Calculated properties

Bi2HgO4 in C2/m was studied in first-order quasi-harmonic phonons in HSE06+D3 (with r2SCAN's k-mesh correction), where its HSE06 volume at 300 K including vibrational effects equals 16.79 Å³/atom and its fraction of the positive contribution to thermal expansion canceled by modes with negative Grüneisen parameters at 300 K (HSE06) equals 1 %.
Within first-order quasi-harmonic phonons in HSE06 (with r2SCAN's k-mesh correction), 2H-SiC in P63mc is found to have a HSE06 volume at 300 K including vibrational effects of 10.37 Å³/atom and a fraction of the positive contribution to thermal expansion canceled by modes with negative Grüneisen parameters at 300 K (HSE06) of 0.00 %. When it is measured, the volume is 10.34 Å³/atom (diffraction).
Within first-order quasi-harmonic phonons in HSE06+D3 (with r2SCAN's k-mesh correction), orthorhombic AgGaS2 is found to have a HSE06 volume at 300 K including vibrational effects of 21.10 Å³/atom and a fraction of the positive contribution to thermal expansion canceled by modes with negative Grüneisen parameters at 300 K (HSE06) of 21 %. Measurements on AgGaS2 (I-42d) find a volume of 21.30 Å³/atom (diffraction).